Task: estimate the HSE06 result for W2SiP (#99).
Answer: volume per atom 13.8 A^3/atom

Task: estimate the PET-OMat-S (machine-learned potential) result for Zr2TiNiSi4 (#6).
Answer: volume per atom 15.6 A^3/atom

Q: What does PBEsol give for KVCl6 (#216)?
A: The volume per atom is 27.4 A^3/atom.

Task: estimate the PBEsol result for BaPdPbSi2 (I4mm).
Answer: volume per atom 22.6 A^3/atom

When unstrained ZnGeAs2 (I-42d) is measured, the volume is 22.40 Å³/atom (diffraction).
Q: What does LDA give for chalcopyrite ZnGeAs2 (I-42d) (-3% uniaxial strain along [100])?
A: The volume per atom is 21.6 A^3/atom.

Task: estimate the HSE06+D3(BJ) result for AlBiSe (#11) (ε_[010] = +1.2%, uniaxial).
Answer: volume per atom 27.6 A^3/atom

Q: What does r2SCAN give for RbY2InS4 (P-6m2)?
A: The volume per atom is 26.5 A^3/atom.

Task: estimate the MS-B86bl result for chalcopyrite zinc silicon arsenide.
Answer: volume per atom 21.8 A^3/atom

Q: What does PBEsol give for InGaAl4P2Bi4 (#8)?
A: The volume per atom is 28.4 A^3/atom.

Q: What does r2SCAN give for tungsten trisulfide (#130)?
A: The volume per atom is 25.3 A^3/atom.

Task: estimate the r2SCAN result for thortveitite-type scandium pyrogermanate.
Answer: volume per atom 12.6 A^3/atom

Task: estimate the PET-OMat-S (machine-learned potential) result for HfNbGe2 (Imm2).
Answer: volume per atom 19.6 A^3/atom